ZrCo3B2 (R-3m): theory against experiment

### Lattice constant a
| source | value | notes |
|---|---|---|
| r2SCAN | 8.343 Å | calculated |
| PBE | 8.402 Å | calculated |
| experiment | 8.427 Å | polycrystal, powder XRD |

### Lattice constant c
| source | value | notes |
|---|---|---|
| r2SCAN | 8.998 Å | calculated |
| PBE | 9.033 Å | calculated |
| experiment | 9.128 Å | polycrystal, powder XRD |